TiRu$_5$Al$_4$ intermetallic (space group P4/mmm, #123) (at 5 GPa) was studied in PBEsol, where its volume equals 13 Å³ per atom. Within r²SCAN-L, RuPtAgAl intermetallic (space group F$\bar{4}$3m, #216) is found to have a volume of 15 Å³ per atom. Within r²SCAN, TiHfN$_2$ (titanium hafnium nitride) (space group R$\bar{3}$m, #166) (at 8 GPa) is found to have a volume of 10 Å³ per atom. In the lab, C20H14S2 (P21/c) at ambient pressure shows a volume of 10.11 Å³/atom (93 K, diffraction). C$_{20}$H$_{14}$S$_2$ (space group P2$_1$/c, #14) (at 4 GPa) was studied in r²SCAN+D3(BJ), where its volume equals 8 Å³ per atom. Experiment gives SiC (hexagonal (moissanite), P63mc) a refractive index of 2.65 (single crystal). SiC (space group P3m1) was studied in HSE06+BSE, where its reflectance at 589 nm equals 21.10 % and its refractive index at 589 nm equals 2.700. VPd$_2$Ge (vanadium palladium germanide) (space group I4/mmm, #139) was studied in OFR2 (remark: not the ground state; doubtful: it includes the strain energy of another functional's geometry), where its energy of formation equals -0.3 eV per atom. Ti$_2$ScN (titanium scandium nitride) (space group R$\bar{3}$m, #166) was studied in HSE06, where its volume equals 15 Å³ per atom. CH$_3$N$_3$O$_2$Se (space group P$\bar{1}$, #2) (-0.8% biaxial strain in the (010) plane) was studied in r²SCAN+D3(BJ), where its energy relative to the unstrained cell equals 0.130 meV/atom and its mean in-plane stress, positive in tension equals -0.216 GPa. Within r²SCAN+D3(BJ), CIN (space group Pmmn) is found to have a shear modulus (Hill average) of 5.29 GPa, a Young's modulus (Hill average) of 13.50 GPa and a Poisson's ratio (Hill average) of 0.276. PtCd$_8$ intermetallic (space group I4/mmm, #139) was studied in r²SCAN, where its density equals 10.08 g/cm³, its mean distance to the nearest neighbour equals 2.970 Å, its lattice constant a equals 9.167 Å, its lattice constant c equals 4.292 Å and its mean distance from the Cd site to its 12 nearest neighbours equals 3.057 Å. Within r²SCAN+rVV10, Ta$_4$ZrFe$_5$ intermetallic (space group P4/mmm, #123) (at 6 GPa) is found to have a volume of 14 Å³ per atom. Within PBEsol, Mg2BeCd2HgS6 (space group Pm) is found to have an energy of formation of -0.8 eV per atom. Sn4SSe2Te (space group R3m) was studied in PET-MAD-S 1.6 (machine-learned potential), where its energy of formation equals -0.4 eV per atom. Within r²SCAN0, Mg3Zn3S4Se2 (space group P3m1) is found to have a volume of 22 Å³ per atom. Within PBEsol+DMFT, MnPdO4 (space group C2/m) is found to have a largest lasting moment of a d shell in the paramagnet of 2.949 μB and a largest instantaneous moment of a d shell of 3.149 μB. AlB$_2$NSb$_2$ (space group P3m1, #156) was studied in r²SCAN, where its bulk modulus equals 113 GPa.